## alpha-SrGeP2O8, free holes
HSE06 + spin-orbit coupling results
peak τ-scaled power factor σS²/τ at 300 K: 11 ×10¹⁰ W/(m K² s)
peak τ-scaled power factor σS²/τ at 600 K: 24 ×10¹⁰ W/(m K² s)
peak τ-scaled power factor σS²/τ at 900 K: 30 ×10¹⁰ W/(m K² s)

## K2Mg2Si2O7 in P-31m, at 300 K
r²SCAN results
grain-interior phonon thermal conductivity parallel to a at 100 nm grain size: 4.5 W/(m K)
lattice thermal conductivity along the b axis within a single 100 nm grain: 4.5 W/(m K)
intragranular κ_lat along the c axis (grain size 100 nm): 6.7 W/(m K)

## rhombohedral HfSc2MgO6 in R3, free holes
HSE06 + spin-orbit coupling results
remark: The holes are so heavy that they may hop rather than move in bands, which the calculation assumes
Seebeck coefficient (1e+18 cm⁻³ doping, 300 K): 800 μV/K
Seebeck coefficient (1e+19 cm⁻³ doping, 300 K): 601 μV/K
Seebeck coefficient (1e+20 cm⁻³ doping, 300 K): 405 μV/K
Seebeck coefficient (1e+21 cm⁻³ doping, 300 K): 220 μV/K

## monoclinic BaCaBO3F in Cm, electron carriers
HSE06 + spin-orbit coupling results
peak τ-scaled power factor σS²/τ at 300 K: 3.0 ×10¹⁰ W/(m K² s)
peak τ-scaled power factor σS²/τ at 600 K: 8.3 ×10¹⁰ W/(m K² s)
peak τ-scaled power factor σS²/τ at 900 K: 14 ×10¹⁰ W/(m K² s)

## W2Co21B6 in Fm-3m
GGA-PBEsol results
ωp for majority-spin electrons: 2.2 eV
majority-spin DOS at EF: 0.34 per eV per atom
electron-phonon coupling strength in the majority-spin channel: 0.27
electron–phonon transport coupling constant λtr for majority-spin carriers: 0.26
minority-spin plasma energy: 1.1 eV
N(EF) for minority spin: 0.63 per eV per atom

## hexagonal ZnCaOSe in P6_3mc
r²SCAN results
average LO phonon energy: 42 meV

## monoclinic FeMgCa2O6 in C2/m
r²SCAN+U results
remark: has imaginary modes; without LO-TO splitting
highest phonon wavenumber at q = 0 (without LO–TO splitting): 734 cm⁻¹

## thallium jarosite (TlFe3S2O14H6)
r²SCAN+U results
H–O nearest-neighbor distance: 0.97 Å
S–O nearest-neighbor distance: 1.46 Å
Fe–O nearest-neighbor distance: 2.00 Å
Tl–O nearest-neighbor distance: 2.92 Å

## orthorhombic IrSbS in Pca2_1
r²SCAN results
Ir-projected mean phonon frequency: 148 cm⁻¹
Sb-projected mean phonon frequency: 178 cm⁻¹
S-projected mean phonon frequency: 313 cm⁻¹

## cubic Cr2MnSe2S2 in F-43m
r²SCAN and HSE06 results
highest longitudinal-optic (LO) polar mode frequency: 348 cm⁻¹

## B20 NiSi in P213
r²SCAN results
intraband plasma frequency Ωp: 2.9 eV
Fermi velocity vF (rms): 0.36 ×10⁶ m/s
logarithmic moment ωln of the Eliashberg function: 17 meV
coupling-weighted RMS phonon energy: 23 meV
EPC constant λ × second moment of the phonon energy ⟨ω²⟩: 130 meV²
λ-weighted median phonon energy: 18 meV
expt.: NiSi (Pnma): plasma energy 3.8 eV (Drude fit to optical constants)

## monoclinic HfLa2CaO6 in P2_1/c
r²SCAN results
mean on-site force constant Φii of Ca: 172 N/m
mean on-site force constant Φii of La: 182 N/m
mean on-site force constant Φii of Hf: 368 N/m
mean on-site force constant Φii of O: 153 N/m